Calculated properties

Crystal & Space group & System & measured & Functional & Remark & Result \\
\hline
Al2CuInO5 & P3m1 & - & - & HSE06 & doubtful: the k-mesh, or the interpolation on it, may be too coarse & largest spin moment on one atom 0.054 μB \\
Sr2YRuO6 & C2/m & - & Sr2YRuO6 (P21/c): ordered moment = 1.96 μB (powder, for Ru, neutron diffraction) & HSE06 & - & largest spin moment on one atom 2.187 μB \\
Na2AuCoO4 & Pm & at p = 8 GPa & - & r²SCAN & - & largest spin moment on one atom 1.563 μB \\
MnMo7 & P4/mmm & biaxially strained by +1.6% in the (100) plane, cell otherwise fixed & - & v2-sregTM & doubtful: the run may have ended in a false, metastable or unconverged electronic or spin state & largest spin moment on one atom 2.553 μB \\
wolframite nickel tungstate & - & spiral order, spins rotating in 90° steps & NiWO4 (P2/c): ordered moment = 2.25 μB (for Ni, by neutron diffraction, on a single crystal) & HSE06 & - & largest spin moment on one atom 1.696 μB; energy relative to the parallel start -1.780 meV per Ni atom \\
TaCr3S8 & R-3m & collinear up-up-down state & - & HSE06 & - & largest spin moment on one atom 2.824 μB \\
Mg2Y2MnS6 & C2/m & same cell size and shape as Mg2Sc2MnS6 & - & r²SCAN & - & largest spin moment on one atom 4.388 μB \\
TaVTi2Se8 & P-1 & - & - & HISS & - & largest spin moment on one atom 1.900 μB \\
Co2Ga2Se5 & P-3m1 & - & - & HISS & - & largest spin moment on one atom 1.456 μB \\
TiMnO3 & R3c & (0001) in-plane biaxial strain of -1.6% & unstrained TiMnO3 (R3c): ordered moment = 3.9 μB (for Mn, at 2 K, by neutron diffraction) & r²SCAN & - & largest spin moment on one atom 4.397 μB; mean in-plane stress, positive in tension -5.808 GPa \\
Ba3NiO4 & R-3c & +2% [0001] uniaxial strain & - & r²SCAN & - & largest spin moment on one atom 1.371 μB; energy relative to the unstrained cell 1.628 meV/atom; uniaxial stress, positive in tension 1.510 GPa \\
CrNi3Al2 & Cmmm & parallel magnetic moments & - & GGA-PBEsol & - & largest spin moment on one atom 2.475 μB; density of states within about 0.4 eV of the Fermi level 0.675 states/eV per atom; spin polarisation near the Fermi level 6.60 % \\